Relaxed structures from a DFT study of vanadium (V, which isn't a vacancy) on Al's site in AlF3 (R-3c)

They can include metastable forms and reference structures, such as a clean host or a free molecule. Learned potentials proposed many of the starting structures, and made any amorphous part.

A periodic cell (Al15F48V, charge +2), relaxed in r2SCAN with forces of up to 0.14 eV/Å left:
64
Lattice="-4.884 -8.4593 0 -9.768 0 0 -4.884 -2.8198 -8.323" pbc="T T T"
F -14.262 -9.883 -7.278
F -9.264 -9.906 -7.291
F -11.149 -8.163 -7.333
F -16.075 -8.084 -7.279
F -13.612 -7.413 -7.28
F -8.753 -7.388 -7.251
F -11.787 -5.642 -7.252
F -6.889 -5.577 -7.333
F -13.71 -3.94 -7.292
F -8.757 -3.889 -7.253
F -11.258 -3.181 -7.334
F -6.323 -3.072 -7.294
Al -14.649 -8.459 -6.24
Al -9.797 -8.355 -6.169
Al -12.104 -4.254 -6.17
Al -7.399 -4.311 -6.169
F -10.777 -9.545 -5.254
F -5.88 -4.564 -5.252
F -12.641 -2.811 -5.254
F -15.682 -9.511 -5.2
F -13.221 -8.828 -5.202
F -8.368 -8.776 -5.182
F -15.045 -7.039 -5.202
F -10.32 -6.994 -5.19
F -8.318 -5.444 -5.19
F -13.182 -5.28 -5.181
F -10.662 -4.482 -5.191
F -7.747 -2.862 -5.182
Al -14.65 -5.64 -4.163
Al -9.768 -5.639 -4.16
Al -12.207 -1.41 -4.163
Al -7.323 -1.41 -4.164
F -6.891 -8.468 -3.073
F -11.784 -8.419 -3.145
F -8.872 -6.797 -3.132
F -13.654 -6.717 -3.073
F -6.352 -5.999 -3.146
F -11.219 -5.837 -3.132
F -9.212 -4.284 -3.131
F -4.488 -4.241 -3.125
F -11.163 -2.502 -3.145
F -6.309 -2.452 -3.125
F -3.848 -1.768 -3.126
F -8.753 -1.736 -3.074
Al -12.137 -6.973 -2.152
Al -7.428 -7.025 -2.155
Al -9.735 -2.92 -2.153
Al -4.88 -2.82 -2.086
F -10.775 -7.392 -1.072
F -7.744 -5.637 -1.073
F -10.778 -3.89 -1.072
F -13.208 -8.205 -1.036
F -8.271 -8.099 -0.991
F -5.819 -7.338 -1.035
F -12.645 -5.703 -0.99
F -5.92 -3.865 -1.046
F -3.455 -3.195 -1.047
F -8.38 -3.115 -0.992
F -10.266 -1.372 -1.038
F -5.267 -1.396 -1.048
Al -12.207 -4.23 -0.001
Al -7.324 -4.23 -0.001
Al -4.88 0 -0.001
V 0.001 0.001 -0.001

A periodic cell (Al15F48V, atomic moments summing to 1.9 μB), relaxed in r2SCAN with forces of up to 0.25 eV/Å left:
64
Lattice="-4.884 -8.4593 0 -9.768 0 0 -4.884 -2.8198 -8.323" pbc="T T T"
F -14.235 -9.875 -7.278
F -16.083 -8.11 -7.277
F -11.182 -8.135 -7.302
F -13.63 -7.396 -7.278
F -8.757 -7.348 -7.268
F -11.752 -5.665 -7.259
F -6.899 -5.619 -7.303
F -8.795 -3.907 -7.261
F -11.214 -3.165 -7.295
F -9.222 -9.798 -7.212
F -13.638 -4.029 -7.212
F -6.44 -3.089 -7.216
Al -14.65 -8.46 -6.244
Al -9.763 -8.423 -6.219
Al -12.178 -4.251 -6.217
Al -7.357 -4.245 -6.219
F -15.67 -9.519 -5.207
F -10.776 -9.534 -5.214
F -13.222 -8.813 -5.207
F -8.343 -8.756 -5.151
F -15.058 -7.047 -5.206
F -10.229 -7.031 -5.198
F -13.179 -5.317 -5.157
F -8.327 -5.348 -5.199
F -5.884 -4.57 -5.221
F -10.739 -4.543 -5.197
F -12.633 -2.813 -5.219
F -7.777 -2.85 -5.15
Al -14.65 -5.64 -4.163
Al -9.765 -5.64 -4.163
Al -12.208 -1.41 -4.163
Al -7.324 -1.41 -4.163
F -11.755 -8.429 -3.175
F -6.352 -5.962 -3.168
F -11.189 -2.523 -3.174
F -6.9 -8.466 -3.106
F -13.648 -6.709 -3.104
F -8.792 -6.737 -3.128
F -11.204 -5.932 -3.127
F -9.302 -4.248 -3.128
F -4.473 -4.232 -3.12
F -6.31 -2.466 -3.119
F -3.862 -1.76 -3.118
F -8.756 -1.745 -3.111
Al -12.175 -7.034 -2.106
Al -7.354 -7.029 -2.107
Al -9.769 -2.856 -2.107
Al -4.882 -2.819 -2.081
F -13.092 -8.19 -1.109
F -10.737 -7.372 -1.065
F -5.894 -7.251 -1.113
F -7.779 -5.614 -1.066
F -10.775 -3.931 -1.058
F -10.309 -1.481 -1.113
F -8.318 -8.116 -1.031
F -12.634 -5.66 -1.023
F -5.901 -3.883 -1.047
F -3.449 -3.169 -1.048
F -8.349 -3.144 -1.024
F -5.297 -1.404 -1.048
Al -12.208 -4.23 -0.002
Al -7.324 -4.229 -0.001
V -9.766 0 0
Al -4.882 0 -0.001

A periodic cell (Al15F48V, charge -2, atomic moments summing to 3.1 μB), relaxed in r2SCAN with forces of up to 0.21 eV/Å left:
64
Lattice="-4.884 -8.4593 0 -9.768 0 0 -4.884 -2.8198 -8.323" pbc="T T T"
F -14.215 -9.876 -7.272
F -11.194 -8.151 -7.301
F -16.095 -8.128 -7.271
F -13.643 -7.375 -7.274
F -8.765 -7.291 -7.261
F -11.697 -5.687 -7.252
F -6.88 -5.622 -7.302
F -8.838 -3.944 -7.257
F -11.221 -3.149 -7.295
F -9.12 -9.734 -7.181
F -13.634 -4.152 -7.18
F -6.543 -3.035 -7.184
Al -14.65 -8.459 -6.245
Al -9.746 -8.437 -6.23
Al -12.198 -4.259 -6.229
Al -7.352 -4.224 -6.231
F -10.767 -9.557 -5.216
F -15.657 -9.534 -5.208
F -13.213 -8.794 -5.211
F -15.078 -7.047 -5.21
F -10.239 -7.036 -5.202
F -8.318 -5.354 -5.203
F -5.867 -4.551 -5.224
F -10.738 -4.531 -5.201
F -12.657 -2.808 -5.223
F -8.326 -8.707 -5.114
F -13.143 -5.354 -5.115
F -7.826 -2.861 -5.113
Al -14.65 -5.639 -4.163
Al -9.766 -5.639 -4.163
Al -12.207 -1.41 -4.163
Al -7.324 -1.41 -4.163
F -11.706 -8.418 -3.212
F -6.388 -5.926 -3.211
F -11.205 -2.572 -3.212
F -6.875 -8.471 -3.102
F -13.665 -6.728 -3.101
F -8.793 -6.749 -3.125
F -11.213 -5.926 -3.123
F -9.292 -4.243 -3.124
F -4.453 -4.232 -3.115
F -6.319 -2.485 -3.114
F -8.764 -1.722 -3.109
F -3.874 -1.745 -3.117
Al -12.179 -7.055 -2.095
Al -7.334 -7.02 -2.096
Al -9.786 -2.842 -2.095
Al -4.882 -2.82 -2.08
F -12.989 -8.244 -1.142
F -10.693 -7.334 -1.069
F -5.898 -7.127 -1.145
F -7.835 -5.592 -1.073
F -10.767 -3.989 -1.065
F -5.888 -3.904 -1.05
F -3.437 -3.151 -1.054
F -10.412 -1.547 -1.143
F -5.317 -1.403 -1.054
F -8.311 -8.131 -1.03
F -12.653 -5.657 -1.024
F -8.337 -3.128 -1.024
Al -12.208 -4.23 -0.001
Al -7.324 -4.23 -0.001
V -9.766 0 -0.002
Al -4.882 0 -0.001

A periodic cell (Al15F48V, charge -1, atomic moments summing to 2.8 μB), relaxed in r2SCAN with forces of up to 0.22 eV/Å left:
64
Lattice="-4.884 -8.4593 0 -9.768 0 0 -4.884 -2.8198 -8.323" pbc="T T T"
F -14.236 -9.877 -7.27
F -16.084 -8.109 -7.269
F -11.184 -8.137 -7.304
F -13.631 -7.394 -7.273
F -8.754 -7.298 -7.256
F -6.895 -5.619 -7.305
F -8.836 -3.931 -7.252
F -11.214 -3.164 -7.298
F -9.129 -9.731 -7.18
F -11.711 -5.691 -7.249
F -13.627 -4.144 -7.179
F -6.539 -3.045 -7.18
Al -14.65 -8.459 -6.245
Al -9.745 -8.435 -6.23
Al -12.197 -4.26 -6.229
Al -7.354 -4.225 -6.231
F -15.669 -9.513 -5.207
F -10.778 -9.541 -5.219
F -13.225 -8.816 -5.211
F -15.053 -7.048 -5.209
F -10.222 -7.036 -5.199
F -8.328 -5.339 -5.202
F -5.876 -4.568 -5.226
F -10.747 -4.546 -5.199
F -12.638 -2.807 -5.225
F -8.338 -8.723 -5.107
F -13.15 -5.335 -5.108
F -7.806 -2.863 -5.106
Al -14.65 -5.64 -4.163
Al -9.766 -5.64 -4.163
Al -12.208 -1.41 -4.163
Al -7.324 -1.41 -4.163
F -11.726 -8.416 -3.219
F -6.381 -5.944 -3.216
F -11.193 -2.556 -3.219
F -6.893 -8.473 -3.1
F -13.656 -6.711 -3.099
F -8.785 -6.733 -3.126
F -11.204 -5.94 -3.124
F -9.309 -4.244 -3.126
F -4.478 -4.231 -3.116
F -6.306 -2.463 -3.115
F -3.863 -1.766 -3.118
F -8.753 -1.737 -3.106
Al -12.177 -7.054 -2.095
Al -7.335 -7.02 -2.096
Al -9.786 -2.844 -2.095
Al -4.882 -2.82 -2.08
F -12.993 -8.234 -1.146
F -10.696 -7.349 -1.073
F -5.905 -7.135 -1.146
F -7.821 -5.588 -1.076
F -10.778 -3.981 -1.071
F -5.9 -3.886 -1.053
F -3.447 -3.169 -1.056
F -10.403 -1.548 -1.146
F -5.297 -1.403 -1.056
F -8.318 -8.116 -1.028
F -12.637 -5.659 -1.021
F -8.347 -3.142 -1.022
Al -12.207 -4.229 -0.001
Al -7.324 -4.23 -0.001
V -9.766 0 -0.001
Al -4.882 0 -0.001

A periodic cell (Al15F48V, charge +1, atomic moments summing to 1 μB), relaxed in r2SCAN with forces of up to 0.32 eV/Å left:
64
Lattice="-4.884 -8.4593 0 -9.768 0 0 -4.884 -2.8198 -8.323" pbc="T T T"
F -14.252 -9.883 -7.285
F -9.242 -9.85 -7.258
F -16.077 -8.101 -7.284
F -11.166 -8.145 -7.318
F -13.621 -7.413 -7.285
F -8.756 -7.379 -7.271
F -11.788 -5.65 -7.265
F -6.898 -5.608 -7.317
F -13.68 -3.962 -7.264
F -8.766 -3.895 -7.264
F -11.234 -3.179 -7.318
F -6.352 -3.111 -7.248
Al -14.65 -8.464 -6.247
Al -9.775 -8.407 -6.207
Al -12.146 -4.252 -6.2
Al -7.372 -4.279 -6.201
F -15.678 -9.518 -5.21
F -10.773 -9.539 -5.229
F -13.223 -8.825 -5.208
F -8.354 -8.774 -5.172
F -15.049 -7.047 -5.207
F -10.255 -7.023 -5.202
F -8.321 -5.384 -5.197
F -13.192 -5.296 -5.187
F -5.886 -4.577 -5.235
F -10.712 -4.526 -5.201
F -7.755 -2.857 -5.177
F -12.635 -2.816 -5.241
Al -14.649 -5.643 -4.167
Al -9.765 -5.643 -4.166
Al -12.208 -1.414 -4.169
Al -7.322 -1.416 -4.169
F -11.778 -8.432 -3.158
F -11.176 -2.511 -3.164
F -6.895 -8.472 -3.095
F -8.819 -6.76 -3.131
F -13.646 -6.713 -3.1
F -6.339 -5.992 -3.147
F -11.21 -5.901 -3.137
F -9.276 -4.262 -3.131
F -4.48 -4.241 -3.126
F -6.308 -2.462 -3.124
F -3.85 -1.769 -3.121
F -8.754 -1.749 -3.104
Al -12.158 -7.008 -2.134
Al -7.384 -7.036 -2.133
Al -9.757 -2.878 -2.124
Al -4.88 -2.824 -2.087
F -13.182 -8.177 -1.089
F -10.765 -7.396 -1.072
F -5.847 -7.328 -1.074
F -7.743 -5.638 -1.07
F -10.777 -3.909 -1.063
F -3.451 -3.186 -1.051
F -10.278 -1.436 -1.075
F -8.296 -8.111 -1.02
F -12.634 -5.681 -1.018
F -5.91 -3.873 -1.048
F -8.363 -3.142 -1.014
F -5.278 -1.404 -1.05
Al -12.208 -4.235 -0.005
Al -7.323 -4.236 -0.006
Al -4.88 -0.004 -0.005
V -0.003 -0.001 -0.001

A periodic cell (Al37F114V, charge +2), relaxed in r2SCAN:
152
Lattice="0 0 -12.4844 7.326 9.8692 4.1615 12.21 -1.4099 -4.1615" pbc="T T T"
F 12.709 -0.039 -15.615
Al 12.178 1.528 -14.474
F 11.202 0.333 -13.568
F 6.301 0.333 -13.538
F 8.756 1.046 -13.537
F 13.613 1.063 -13.529
F 11.734 2.881 -13.481
Al 4.888 -0.005 -12.484
Al 9.761 0.003 -12.475
Al 12.209 4.28 -12.44
F 10.785 -1.059 -11.454
F 3.397 -0.355 -11.465
F 8.331 -0.359 -11.455
F 5.271 1.403 -11.451
F 10.201 1.416 -11.459
F 8.335 3.131 -11.47
F 5.892 3.884 -11.472
F 18.099 8.206 -11.454
F 3.435 3.15 -11.449
F 13.213 3.173 -11.431
F 10.775 3.919 -11.412
F 15.663 3.916 -11.435
F 12.646 5.666 -11.415
F 15.692 7.4 -11.434
Al 4.871 2.832 -10.42
Al 9.758 2.823 -10.409
Al 14.65 2.829 -10.398
Al 12.214 7.067 -10.386
Al 17.007 6.962 -10.312
F 2.012 0.002 -9.407
F 6.877 0.012 -9.395
F 11.801 -0.001 -9.354
F 3.854 1.763 -9.374
F 8.743 1.75 -9.376
F 6.299 2.506 -9.392
F 11.181 2.475 -9.354
F 4.463 4.246 -9.377
F 9.324 4.244 -9.372
F 6.321 6.011 -9.373
F 11.178 6.005 -9.354
F 16.693 8.439 -9.369
F 11.772 8.469 -9.358
F 13.653 1.743 -9.348
F 14.204 4.215 -9.337
F 16.057 5.903 -9.319
F 8.717 6.749 -9.342
F 13.635 6.709 -9.336
Al 7.282 1.434 -8.367
Al 2.448 1.415 -8.313
Al 12.209 1.418 -8.332
Al 4.876 5.639 -8.323
Al 9.765 5.632 -8.322
Al 14.608 5.614 -8.278
F 3.451 0.326 -7.298
F 8.257 0.324 -7.326
F 10.77 1.042 -7.278
F 1.015 1.058 -7.292
F 5.869 1.084 -7.309
F 2.85 2.833 -7.291
F 7.743 2.824 -7.31
F 12.61 2.809 -7.271
F 5.905 4.602 -7.291
F 10.764 4.578 -7.268
F 15.637 4.552 -7.251
F 8.336 5.319 -7.289
F 13.189 5.298 -7.253
F 15.065 7.036 -7.269
F 5.32 7.105 -7.304
F 10.165 7.07 -7.272
F 8.264 8.752 -7.293
F 13.196 8.787 -7.274
F 13.215 0.333 -7.24
Al 9.65 0.031 -6.333
Al 7.342 4.235 -6.26
Al 0 0 -6.242
Al 4.891 0.006 -6.248
Al 12.193 4.224 -6.225
Al 9.886 8.428 -6.152
Al 14.644 8.453 -6.237
F 6.339 -0.328 -5.211
F 11.272 -0.292 -5.193
F 4.47 1.423 -5.216
F 9.37 1.389 -5.212
F 14.215 1.355 -5.18
F 11.2 3.14 -5.196
F 6.346 3.161 -5.231
F 3.897 3.907 -5.233
F 8.771 3.881 -5.216
F 13.63 3.857 -5.193
F 11.792 5.635 -5.174
F 16.686 5.626 -5.193
F 6.925 5.65 -5.214
F 8.765 7.418 -5.207
F 13.666 7.375 -5.176
F 18.52 7.401 -5.193
F 6.32 8.126 -5.245
F 11.278 8.135 -5.158
F 16.084 8.133 -5.187
Al 4.926 2.845 -4.206
Al 9.77 2.826 -4.162
Al 14.659 2.82 -4.161
Al 7.326 7.041 -4.152
Al 17.087 7.044 -4.172
Al 12.253 7.026 -4.117
F 3.478 2.555 -3.165
F 2.843 0.02 -3.116
F 7.764 -0.01 -3.127
F 10.818 1.709 -3.142
F 5.9 1.751 -3.149
F 13.214 2.449 -3.111
F 8.358 2.454 -3.13
F 5.331 4.243 -3.147
F 10.211 4.215 -3.112
F 15.073 4.213 -3.107
F 8.355 5.985 -3.131
F 13.236 5.954 -3.093
F 5.882 6.716 -3.137
F 10.793 6.709 -3.109
F 15.682 6.696 -3.11
F 12.658 8.447 -3.089
F 7.734 8.46 -3.131
F 17.523 8.457 -3.078
Al 2.528 1.496 -2.171
Al 7.322 1.393 -2.098
Al 4.885 5.63 -2.087
Al 9.777 5.636 -2.076
Al 14.665 5.627 -2.064
F 6.89 2.793 -1.07
F 8.761 4.54 -1.072
F 6.322 5.287 -1.053
F 1.437 0.255 -1.032
F 3.844 1.06 -1.05
F 3.872 4.543 -1.049
F 13.644 4.575 -1.013
F 11.2 5.329 -1.014
F 16.101 5.309 -1.035
F 9.335 7.043 -1.026
F 14.264 7.056 -1.033
F 11.205 8.818 -1.03
F 16.139 8.814 -1.019
F 8.75 9.519 -1.031
V 0 0 -0.001
Al 7.327 4.18 -0.045
Al 9.775 8.456 -0.01
Al 14.647 8.465 -0.001
F 7.8 5.579 0.997
F 5.922 7.396 1.044
F 10.78 7.413 1.052
F 8.334 8.126 1.083
F 13.235 8.126 1.054
Al 7.357 6.932 1.99
F 6.828 8.498 3.128

A periodic cell (Al37F114V, atomic moments summing to 1.9 μB), relaxed in r2SCAN:
152
Lattice="0 0 -12.4844 7.326 9.8692 4.1615 12.21 -1.4099 -4.1615" pbc="T T T"
F 12.74 0.066 -15.537
Al 12.215 1.448 -14.535
F 6.321 0.334 -13.522
F 11.193 0.347 -13.526
F 8.756 1.061 -13.525
F 13.638 1.11 -13.475
F 11.769 2.841 -13.511
Al 4.882 0.003 -12.485
Al 9.763 -0.001 -12.478
Al 12.21 4.244 -12.474
F 3.442 -0.35 -11.451
F 5.894 3.885 -11.45
F 10.781 -1.064 -11.442
F 8.334 -0.332 -11.43
F 5.295 1.408 -11.439
F 10.188 1.413 -11.445
F 3.446 3.162 -11.441
F 8.336 3.151 -11.449
F 13.223 3.168 -11.441
F 10.776 3.901 -11.439
F 15.664 3.894 -11.443
F 12.635 5.648 -11.439
F 15.628 7.371 -11.424
F 17.993 8.18 -11.376
Al 4.877 2.823 -10.405
Al 9.767 2.823 -10.405
Al 14.655 2.822 -10.402
Al 17.059 7.035 -10.373
Al 12.21 7.057 -10.402
F 2.029 0.003 -9.365
F 6.894 0.004 -9.369
F 11.795 0 -9.365
F 3.867 1.755 -9.363
F 8.752 1.756 -9.366
F 13.644 1.752 -9.362
F 6.309 2.487 -9.368
F 11.205 2.486 -9.377
F 4.455 4.228 -9.36
F 9.344 4.234 -9.365
F 14.224 4.226 -9.358
F 6.314 5.941 -9.383
F 11.193 5.987 -9.367
F 8.744 6.713 -9.356
F 13.637 6.708 -9.357
F 11.787 8.466 -9.365
F 16.076 5.952 -9.349
F 16.64 8.436 -9.313
Al 2.443 1.415 -8.317
Al 7.314 1.417 -8.333
Al 12.206 1.413 -8.329
Al 4.887 5.64 -8.323
Al 9.769 5.642 -8.322
Al 14.64 5.633 -8.312
F 3.455 0.339 -7.283
F 8.308 0.333 -7.296
F 13.222 0.349 -7.28
F 1.014 1.065 -7.281
F 5.888 1.074 -7.288
F 10.741 1.086 -7.333
F 2.872 2.818 -7.268
F 7.744 2.822 -7.288
F 12.624 2.817 -7.282
F 5.898 4.579 -7.278
F 10.776 4.562 -7.286
F 15.653 4.562 -7.277
F 8.341 5.304 -7.28
F 13.211 5.298 -7.278
F 10.222 7.029 -7.263
F 15.065 7.047 -7.28
F 5.301 7.063 -7.289
F 13.216 8.799 -7.281
F 8.339 8.672 -7.214
Al 9.738 0.023 -6.272
Al 0 0 -6.242
Al 4.887 -0.001 -6.244
Al 7.332 4.233 -6.244
Al 12.204 4.226 -6.241
Al 9.798 8.436 -6.212
Al 14.649 8.46 -6.241
F 11.197 -0.213 -5.27
F 6.32 -0.34 -5.203
F 4.471 1.412 -5.205
F 9.314 1.431 -5.222
F 14.235 1.396 -5.195
F 6.325 3.161 -5.207
F 11.195 3.156 -5.204
F 3.883 3.897 -5.207
F 8.76 3.897 -5.198
F 13.638 3.88 -5.206
F 6.913 5.642 -5.202
F 11.793 5.637 -5.196
F 16.664 5.641 -5.216
F 8.795 7.373 -5.152
F 13.648 7.385 -5.196
F 18.522 7.395 -5.204
F 6.314 8.11 -5.204
F 11.228 8.126 -5.188
F 16.081 8.12 -5.201
Al 4.896 2.827 -4.172
Al 9.767 2.817 -4.162
Al 14.649 2.819 -4.161
Al 7.33 7.046 -4.156
Al 12.223 7.043 -4.151
Al 17.093 7.045 -4.168
F 2.896 0.023 -3.171
F 7.749 -0.006 -3.119
F 10.793 1.746 -3.128
F 5.899 1.751 -3.127
F 3.46 2.507 -3.135
F 8.343 2.472 -3.117
F 13.222 2.518 -3.102
F 5.312 4.233 -3.126
F 10.192 4.226 -3.12
F 15.081 4.231 -3.124
F 8.331 5.973 -3.107
F 13.227 5.972 -3.117
F 5.892 6.707 -3.123
F 10.784 6.703 -3.119
F 15.669 6.704 -3.121
F 7.741 8.459 -3.12
F 12.643 8.456 -3.116
F 17.507 8.457 -3.119
Al 2.477 1.424 -2.111
Al 7.326 1.402 -2.083
Al 4.881 5.638 -2.083
Al 9.769 5.636 -2.079
Al 14.659 5.636 -2.08
F 1.543 0.279 -1.108
F 3.908 1.088 -1.06
F 11.202 8.791 -1.054
F 6.901 2.811 -1.046
F 3.872 4.565 -1.042
F 8.76 4.558 -1.046
F 13.643 4.575 -1.034
F 6.313 5.291 -1.043
F 11.2 5.308 -1.035
F 16.09 5.298 -1.043
F 9.348 7.046 -1.039
F 14.241 7.051 -1.045
F 16.094 8.809 -1.033
F 8.755 9.523 -1.042
V 0 0 0
Al 7.326 4.215 -0.011
Al 9.773 8.46 -0.006
Al 14.654 8.457 0
F 7.767 5.618 1.027
F 5.898 7.349 0.99
F 10.78 7.398 1.041
F 8.343 8.112 1.042
F 13.215 8.125 1.037
Al 7.321 7.011 2.051
F 6.796 8.393 3.052

A periodic cell (Al37F114V, charge -1, atomic moments summing to 2.8 μB), relaxed in r2SCAN:
152
Lattice="0 0 -12.4844 7.326 9.8692 4.1615 12.21 -1.4099 -4.1615" pbc="T T T"
F 12.825 0.128 -15.492
Al 12.234 1.438 -14.541
F 6.332 0.33 -13.511
F 11.191 0.357 -13.51
F 8.756 1.063 -13.521
F 11.768 2.842 -13.51
F 13.646 1.157 -13.417
Al 4.874 0.008 -12.485
Al 9.764 -0.005 -12.479
Al 12.212 4.239 -12.481
F 10.782 -1.063 -11.437
F 3.454 -0.358 -11.446
F 8.335 -0.315 -11.41
F 5.296 1.409 -11.429
F 10.185 1.414 -11.441
F 3.445 3.167 -11.435
F 8.336 3.154 -11.445
F 13.227 3.173 -11.441
F 5.892 3.881 -11.446
F 10.775 3.903 -11.445
F 15.665 3.887 -11.446
F 12.634 5.648 -11.446
F 15.578 7.343 -11.409
F 17.896 8.223 -11.332
Al 4.874 2.824 -10.398
Al 9.771 2.825 -10.404
Al 14.659 2.819 -10.403
Al 12.209 7.06 -10.408
Al 17.057 7.057 -10.379
F 6.891 0.004 -9.363
F 11.796 0 -9.37
F 3.869 1.755 -9.359
F 8.75 1.763 -9.366
F 13.643 1.756 -9.366
F 6.309 2.486 -9.361
F 11.221 2.494 -9.396
F 9.35 4.231 -9.362
F 14.226 4.227 -9.362
F 6.314 5.882 -9.399
F 11.195 5.987 -9.378
F 8.744 6.699 -9.362
F 13.634 6.707 -9.361
F 11.791 8.469 -9.371
F 2.038 -0.001 -9.349
F 4.445 4.22 -9.349
F 16.075 5.951 -9.347
F 16.596 8.419 -9.256
Al 2.439 1.415 -8.318
Al 7.318 1.416 -8.327
Al 12.204 1.41 -8.327
Al 4.896 5.645 -8.324
Al 14.643 5.636 -8.319
Al 9.769 5.652 -8.322
F 10.705 1.117 -7.389
F 3.458 0.342 -7.279
F 8.307 0.333 -7.298
F 13.23 0.356 -7.297
F 1.014 1.064 -7.275
F 5.889 1.072 -7.285
F 7.741 2.825 -7.284
F 12.625 2.818 -7.286
F 10.778 4.55 -7.297
F 5.898 4.578 -7.268
F 15.652 4.56 -7.283
F 8.346 5.302 -7.274
F 13.211 5.298 -7.285
F 15.059 7.049 -7.279
F 5.289 7.056 -7.283
F 13.221 8.803 -7.284
F 2.886 2.808 -7.249
F 10.273 6.999 -7.247
F 8.351 8.567 -7.171
Al 9.755 0.035 -6.266
Al 0 0 -6.242
Al 4.887 -0.006 -6.243
Al 7.335 4.236 -6.237
Al 12.201 4.224 -6.247
Al 9.78 8.424 -6.218
Al 14.649 8.465 -6.241
F 11.185 -0.108 -5.313
F 6.315 -0.344 -5.2
F 4.477 1.411 -5.205
F 14.247 1.403 -5.201
F 9.263 1.46 -5.238
F 6.325 3.162 -5.2
F 11.19 3.158 -5.211
F 3.884 3.899 -5.201
F 8.758 3.91 -5.187
F 13.637 3.882 -5.216
F 6.911 5.641 -5.198
F 11.795 5.635 -5.2
F 16.65 5.651 -5.235
F 13.647 7.387 -5.2
F 18.522 7.396 -5.209
F 6.306 8.104 -5.188
F 11.229 8.127 -5.186
F 16.078 8.118 -5.205
F 8.831 7.343 -5.095
Al 4.893 2.823 -4.165
Al 9.767 2.807 -4.163
Al 14.64 2.815 -4.16
Al 7.332 7.049 -4.157
Al 12.218 7.044 -4.158
Al 17.097 7.044 -4.166
F 2.94 0.04 -3.229
F 7.745 -0.009 -3.113
F 5.902 1.752 -3.124
F 10.792 1.76 -3.122
F 3.461 2.508 -3.137
F 8.341 2.472 -3.107
F 13.222 2.577 -3.086
F 5.31 4.233 -3.123
F 10.186 4.228 -3.123
F 15.091 4.239 -3.135
F 8.315 5.966 -3.088
F 13.227 5.973 -3.123
F 5.893 6.704 -3.118
F 10.786 6.697 -3.119
F 15.667 6.705 -3.125
F 7.74 8.459 -3.114
F 12.645 8.455 -3.122
F 17.498 8.46 -3.136
Al 2.479 1.403 -2.105
Al 7.327 1.399 -2.076
Al 4.877 5.64 -2.082
Al 9.764 5.634 -2.08
Al 14.662 5.635 -2.086
F 1.64 0.237 -1.152
F 3.958 1.117 -1.075
F 14.24 7.05 -1.055
F 11.201 8.774 -1.074
F 6.902 2.811 -1.039
F 3.871 4.572 -1.038
F 8.761 4.556 -1.039
F 13.644 4.578 -1.038
F 6.309 5.286 -1.043
F 11.199 5.306 -1.039
F 16.091 5.293 -1.05
F 9.351 7.045 -1.044
F 16.081 8.817 -1.039
F 8.754 9.522 -1.048
V 0 0 0
Al 7.324 4.22 -0.004
Al 9.771 8.464 -0.005
Al 14.662 8.451 0.001
F 5.89 7.302 0.933
F 7.768 5.617 1.026
F 10.78 7.397 1.037
F 8.345 8.103 1.026
F 13.204 8.129 1.026
Al 7.301 7.021 2.057
F 6.711 8.331 3.008
